formula, symmetry, system, method, remark, result, experiment
intermetallic MgTiCdGa, "Pmmm, #47", (010)-plane biaxial strain: -1.5%, r2SCAN meta-GGA, -, lattice constant a 3.920 Å; lattice constant b 4.138 Å; lattice constant c 4.288 Å; density 6.072 g/cm³; mean distance to the nearest neighbour 2.850 Å; shortest distance from Ti to its first shell of neighbours 2.850 Å, -
TiP₂O₆F₂, "P3̄, #147", -, HSE06+D3, -, lattice constant a 5.126 Å; lattice constant c 6.315 Å; density 2.817 g/cm³; mean distance to the nearest neighbour 1.548 Å; shortest distance from O to its first shell of neighbours 1.503 Å; longest distance from O to its first shell of neighbours 1.503 Å, -
C₁₄H₈Hg₂I₄S₆, "P1̄, #2", (001)-plane biaxial strain: +2.25%, HSE06+D3, -, lattice constant a 8.309 Å; lattice constant b 8.537 Å; lattice constant c 10.34 Å; density 3.208 g/cm³; mean distance to the nearest neighbour 1.534 Å; shortest distance from Hg to its first shell of neighbours 2.541 Å, "C14H8Hg2I4S6 (P-1): a = 7.863, b = 8.193, c = 10.465 Å (single crystal, 100 K, single-crystal X-ray diffraction, on the paper's own axes)"
chalcopyrite CuInTe₂, -, (001)-plane biaxial strain: -2%, HSE06 hybrid DFT, -, lattice constant a 6.122 Å; lattice constant c 12.79 Å; density 6.008 g/cm³; mean distance to the nearest neighbour 2.643 Å; shortest distance from Cu to its first shell of neighbours 2.592 Å; longest distance from Cu to its first shell of neighbours 2.592 Å, "unstrained CuInTe2 (chalcopyrite, I-42d): density = 6.1 g/cm³; unstrained CuInTe2 (tetragonal, I-42d): a = 6.179, c = 12.36 Å"
CdZn₅Se₄Te₂, "P31m, #157", -, HSE06 hybrid DFT, -, lattice constant a 7.236 Å; lattice constant c 6.864 Å; density 5.390 g/cm³; mean distance to the nearest neighbour 2.516 Å; shortest distance from Se to its first shell of neighbours 2.462 Å; longest distance from Se to its first shell of neighbours 2.677 Å, -
K₅AuCl₄ (potassium gold chloride), "C2/m, #12", -, HSE06 hybrid DFT, -, lattice constant a 15.16 Å; lattice constant b 4.531 Å; lattice constant c 11.21 Å; density 2.650 g/cm³; mean distance to the nearest neighbour 3.167 Å; β of the conventional cell 119.7 °, -
intermetallic WCo₆Al₅, "Cmmm, #65", FM ordering, DFT (PBEsol), -, lattice constant a 4.060 Å; lattice constant b 12.14 Å; lattice constant c 5.698 Å; density 7.951 g/cm³; mean distance to the nearest neighbour 2.467 Å, -
La₂Fe₂Al₂C (lanthanum iron aluminum carbide), "C2/m, #12", -, r2SCAN meta-GGA, -, lattice constant a 11.32 Å; lattice constant b 4.169 Å; lattice constant c 7.446 Å; density 5.672 g/cm³; mean distance to the nearest neighbour 2.228 Å; β of the conventional cell 130.7 °, -
TaMnSe₅ (tantalum manganese selenide), "P2₁/m, #11", -, rVV10, not the ground state, lattice constant a 9.255 Å; lattice constant b 3.576 Å; lattice constant c 10.54 Å; density 6.650 g/cm³; mean distance to the nearest neighbour 2.547 Å; β of the conventional cell 115.5 °, -
S, "Pm3̄m, #221", at 1.5 GPa, r2SCAN meta-GGA, -, lattice constant a 2.554 Å; density 3.194 g/cm³; mean distance to the nearest neighbour 2.554 Å; mean distance from the S site to its 6 nearest neighbours 2.554 Å, "S (Fddd) at ambient pressure: density = 2 g/cm³ (293 K, crystalline)"
LuVPO, "Pmma, #51", (100)-plane biaxial strain: +2%, HSE06 hybrid DFT, -, lattice constant a 5.575 Å; lattice constant b 4.193 Å; lattice constant c 6.057 Å; density 6.401 g/cm³; mean distance to the nearest neighbour 2.267 Å; shortest distance from Lu to its first shell of neighbours 2.138 Å, -
Ag5Cu, P4/mmm, -, DFT (PBEsol), -, lattice constant a 2.850 Å; lattice constant c 11.64 Å; density 10.58 g/cm³; mean distance to the nearest neighbour 2.756 Å, -